Computed values

DFT (PBEsol) run on CaMgSn2O6 (Pmn21) finished: volume = 11.7 A^3/atom
DFT (PBEsol) run on Cu4In4Se7S (Imm2), -2.4% uniaxial strain along [010] finished: strain-induced change in total energy = 3.057 meV/atom, stress along the uniaxial loading direction (positive for tension) = -1.651 GPa
ωB97X run on C6H5N3OS (P21), 2 GPa finished: calculated band gap E_g = 8.19 eV
DFT (PBEsol) run on Pd7Ge (Fm-3m) finished: volume = 14.5 A^3/atom
optB88-vdW run on COTe (R3m), +2% axial strain in the [11-20] direction (remark: doubtful) finished: average electron effective mass = 1.03 m0
r2SCAN meta-GGA run on CrSi (Pm-3m) finished: mass density = 5.532 g/cc, ⟨d_NN⟩ = 2.499 Å, length of lattice vector a = 2.886 Å, average nearest-neighbor distance at the 8-coordinate Cr site = 2.499 Å; vs observed: CrSi (B20, P213): density 5.38 g/cm³
DFT-LDA run on MnCo7 (Fm-3m) finished: density of electronic states g(E) within roughly 0.2 eV on either side of the Fermi level = 1.671 states/eV per atom, DOS spin polarization near E_F = -5.19 %, maximum local spin moment = 1.565 Bohr magnetons
r2SCAN meta-GGA run on AuHf4GeC2 (P-6m2), (0001) plane strained biaxially by -3% finished: length of lattice vector a = 3.194 Å, length of lattice vector c = 14.03 Å, mass density = 13.50 g/cc, ⟨d_NN⟩ = 2.406 Å, distance from carbon to the closest atom in its first coordination shell = 2.242 Å, longest C bond length in the first coordination shell = 2.252 Å
DFT (PBEsol) run on Ta2Nb4As3Bi3 (Cm), (100) plane strained biaxially by +1.5% finished: calculated band gap E_g = 0.00 eV
HSE06 hybrid DFT run on Al2Ti5CN2 (R-3m) (remark: doubtful: it includes the strain energy of another functional's geometry) finished: heat of formation = -1.21 eV/atom
MACE-MPA-0 (machine-learned potential) run on YLa2O2 (I4/mmm) finished: lowest Γ-point phonon frequency excluding acoustic modes (imaginary reported as negative) = 40.29 1/cm
HSE12 run on Mg4ZnCdO6 (C2) finished: calculated band gap E_g = 4.14 eV
PET-OMat-S (machine-learned potential) run on K3WO4F (P-43m) finished: G_VRH = 9.54 GPa, VRH-averaged elastic modulus E = 25.54 GPa, elastic constant C11 = 34.46 GPa, elastic constant C12 = 22.33 GPa, elastic constant C44 = 12.93 GPa, Hill-averaged Poisson ratio = 0.339
SevenNet-0 (machine-learned potential) run on Lu2Ba2S5 (Ima2) finished: G_VRH = 17.62 GPa, VRH-averaged elastic modulus E = 46.50 GPa, Hill-averaged Poisson ratio = 0.320, polycrystalline longitudinal sound velocity = 3.707 km/s, polycrystalline shear wave velocity = 1.908 km/s, θ_D from elastic constants = 204.9 K
DFT (PBEsol) run on AgCNSe (Pnnm), (010) plane strained biaxially by +1.2% finished: hole eff. mass (directional harmonic avg.) = 0.590 m0, strain-induced change in total energy = 0.488 meV/atom, mean biaxial stress (tension positive) = 0.396 GPa
r2SCAN meta-GGA run on AgCuCo6 (Pmm2), 2.5 GPa finished: net magnetic moment μ = 1.41 μ_B/atom
GW (G₀W₀@r2SCAN) run on Ge2SiN4 (I-42d), +2% axial strain in the [001] direction finished: strong-absorption onset (α = 10 μm⁻¹) = 5.954 eV, reflectivity R(λ = 589 nm) = 12.91 %, n(589 nm) = 2.122, k (589 nm) = 0.000, n(193 nm) = 2.598, k (193 nm) = 0.231
DFT (PBEsol) run on Al4Ba (I4/mmm), (001) plane strained biaxially by -1.5% (remark: without LO-TO splitting) finished: highest phonon wavenumber at q = 0 (without LO–TO splitting) = 342 1/cm
GAM run on CoW4Nb5 (P4/mmm), (100) plane strained biaxially by +3% (remark: not the ground state; doubtful) finished: calculated band gap E_g = 0.00 eV
LMBJ run on BaAlBO3F2 (P63/m) finished: calculated smallest valence-to-conduction band gap at the same k-point = 8.725 eV; vs observed: BaAlBO3F2 (P-62c): optical gap 7.52 eV (UV absorption edge)
r2SCAN meta-GGA run on alpha-CF4 (C2/c) (remark: doubtful: it includes the strain energy of another functional's geometry) finished: heat of formation = -2.01 eV/atom
HSE06 hybrid DFT run on Ga2Au4FeMn (P4/mmm), in the unit cell of MnFePt4Ga2 finished: net magnetic moment μ = 0.97 μ_B/atom
DFT (PBEsol) run on AuMgSrSi2 (I-4m2) finished: calculated band gap E_g = 0.00 eV
r2SCAN+rVV10 run on Co3MoSi5 (P3m1) finished: density of electronic states g(E) within roughly 0.2 eV on either side of the Fermi level = 0.212 states/eV per atom
PET-OMat-S (machine-learned potential) run on MoMnSc2O6 (R3) finished: G_VRH = 54.72 GPa, VRH-averaged elastic modulus E = 147.2 GPa, elastic constant C11 = 254.9 GPa, elastic constant C12 = 142.8 GPa, elastic constant C13 = 110.4 GPa, elastic constant C33 = 208.3 GPa
r2SCAN+rVV10 run on ordered MoOI0.5Cl3.5 (P1), 2 GPa (remark: doubtful) finished: hole eff. mass (directional harmonic avg.) = 2.845 m0
DFT (PBEsol) run on Pt2MoS4Te2 (C2/m) (remark: doubtful: it relaxed to a cell whose proportions differ from the given one's by over 8%) finished: heat of formation = -0.28 eV/atom
HSEsol run on C22H24S2 (P-1) finished: calculated smallest valence-to-conduction band gap at the same k-point = 3.512 eV
rMS-RPBEl run on AgPAsN (C2), C2-ordered, unlike-pair fraction 50% (remark: doubtful: the cells may differ in a second way, such as a distortion that only some of them made, so their differences needn't come from the stated change) finished: calculated band gap E_g = 0.00 eV
M05-2X run on Al5InSbAs5 (P3m1) finished: calculated smallest valence-to-conduction band gap at the same k-point = 3.515 eV
HSE06 hybrid DFT run on TaAs (I41md), +2% uniaxial strain along [100] finished: strain-induced change in total energy = 4.720 meV/atom, stress along the uniaxial loading direction (positive for tension) = 4.487 GPa
r2SCAN meta-GGA run on PbAlFe14 (Cmmm) finished: net magnetic moment μ = 2.32 μ_B/atom